Simulation summary

| formula | space group | case | theory | result |
|---|---|---|---|---|
| MgZnAl4O8 | Pmma | - | an optimally tuned hybrid (PBE-based, with a spin-orbit correction) | calculated smallest vertical gap minus fundamental gap at the optimally tuned hybrid level 0.02 eV |
| Sr3SiO5 (tristrontium silicate) | P4/ncc | site: Sr1 | a calculation of Ce³⁺'s light (PBEsol ΔSCF and a learned potential's force constants) | spectral width of each of the two Ce³⁺ luminescence bands at T = 300 K 225 meV |
| Mg15ZnS16 | Im-3m | - | DFT (r2SCAN) | vertical energy gap from the conduction band edge to the next band up 0.83 eV; smallest energy separation to the next band among states near the valence band maximum 0.00 eV; hole effective mass in the lightest direction 1.01 m_e; hole effective mass in the heaviest direction 1.01 m_e; splitting between the spin-up and spin-down valence band maxima 0.00 eV; splitting between the top two valence bands at the VBM 0.00 eV |
| MgZnPN3 | Cc | - | DFT (r2SCAN) | average volume per atom 10.6 Å³/atom |